Simulation summary

Task: estimate the r²SCAN+rVV10 result for MoTeS4 [P2/m, #10].
Answer: average volume per atom 22.6 Å^3/atom

Task: estimate the OFR2 result for Ti3Ag [Pm-3n] (-1% biaxial strain in the (001) plane).
Answer: average volume per atom 16.2 Å^3/atom
In the lab, unstrained Ti3Ag (P4/mmm) shows a volume of 17.31 Å³/atom (diffraction).

Q: What does HSE give for Zr3Li3Cu2 [P-62m, #189]?
A: The average volume per atom is 18.7 Å^3/atom.

Task: estimate the rVV10 result for VOCl2Br [C2/m, #12].
Answer: average volume per atom 21.4 Å^3/atom

Q: What does r²SCAN give for RhIrNi2Al4 [Pmm2, #25]?
A: The average volume per atom is 12.6 Å^3/atom.

Q: What does GGA-PBEsol give for SmNi2P2 [Fmmm] (+2% biaxial strain in the (001) plane)?
A: The average volume per atom is 14.4 Å^3/atom.

Task: estimate the HISS result for Tl4GeBi2S [I-42m, #121].
Answer: average volume per atom 34.5 Å^3/atom

Q: What does r²SCAN give for Mo2GaC [R3m, #160]?
A: The average volume per atom is 13.1 Å^3/atom.